First-principles data

Within HSE06@PBE, ordered Hf0.5Zr0.5O2 (Pmmn, No. 59) is found to have a computed direct band gap of 6.231 eV. Within DFT-HSE06, Ga3LaB4O12 (R32, No. 155) is found to have a computed direct band gap of 6.299 eV. Within PET-OMat-S (machine-learned potential), Ni5Fe (P-3m1, No. 164) is found to have a lowest zone-center optical phonon frequency (negative if imaginary) of 74.89 cm⁻¹. hafnium(IV) telluride (P-3m1, No. 164) was studied in PBE+D3(BJ), where its formation energy from the elements equals -0.82 eV per atom. Within PBE+D3(BJ), IrSe2 (P-3m1) is found to have a mean atomic volume of 19.4 Å³/atom. Experiment gives IrSe2 (Pnma) a volume of 19.35 Å³/atom (diffraction). Within PET-OMat-S (machine-learned potential), Pb2BaP2 (P-3m1, No. 164) is found to have a C44 of 3.95 GPa, a Poisson's ratio from the Hill-averaged bulk and shear moduli of 0.330, a longitudinal sound speed in the polycrystalline material of 2.688 km s⁻¹, a transverse sound velocity vt of the polycrystalline aggregate of 1.355 km s⁻¹ and a Debye temperature derived from elastic moduli of 141.9 K. Within SevenNet-l3i5 (machine-learned potential), HfVCN (R3m, No. 160) is found to have a lowest zone-center optical phonon frequency (negative if imaginary) of 145.1 cm⁻¹. Co4WNb (P-6m2, No. 187) (+3.6% shear strain between [0001] and [1-100]) was studied in DFT-PBEsol, where its electronic density of states near the Fermi level (within about 0.4 eV) equals 1.478 states/eV per atom, its strain energy per atom equals 4.594 meV per atom and its τ equals 3.415 GPa. InAuTe2 (P-6m2, No. 187) was studied in DFT-PBEsol, where its electronic density of states near the Fermi level (within about 0.4 eV) equals 0.491 states/eV per atom. Within DFT-PBE, Pb3La5 (P6_3/mcm, No. 193) (+2.4% biaxial strain in the (0001) plane) is found to have an electronic density of states near the Fermi level (within about 0.4 eV) of 1.197 states/eV per atom, a strain energy per atom of 11.54 meV per atom and an average of the two in-plane principal stresses (tension taken as positive) of 1.956 GPa. hexagonal germanium(IV) oxide was studied in PET-OMAD-S+D3(BJ) (machine-learned potential), where its mean atomic volume equals 13.1 Å³/atom. When GeO2 (P3221) is measured, the volume is 13.54 Å³/atom (298 K, diffraction). Within PBE+D3(BJ), Co5SbO12 (C2/m) is found to have a minimum first-shell coordination distance d_min of Sb of 2.014 Å and a maximum distance from Sb to its first-shell neighbors of 2.014 Å. rutile-type zirconium(IV) oxide was studied in rigid-ion Morse (force field), where its energy per atom referenced to the P21/c structure equals -71.57 meV per atom. dolomite-type SrB2SnO6 (R-3, No. 148) (+3% biaxial strain in the (0001) plane) was studied in HSE06@PBE, where its computed band-gap energy equals 5.11 eV. Within PET-OMat-S (machine-learned potential), SnZn3Pd3Ge (Pm, No. 6) (+2.4% biaxial strain in the (001) plane) is found to have a strain energy per atom of 4.356 meV per atom and an average of the two in-plane principal stresses (tension taken as positive) of 1.992 GPa. Within DFT-PBEsol, SnMg4SiO8 (P3m1, No. 156) is found to have a C33 of 304.3 GPa, a C44 of 38.87 GPa, a Poisson's ratio from the Hill-averaged bulk and shear moduli of 0.336, a longitudinal sound speed in the polycrystalline material of 6.442 km s⁻¹, a transverse sound velocity vt of the polycrystalline aggregate of 3.204 km s⁻¹ and a Debye temperature derived from elastic moduli of 477.3 K.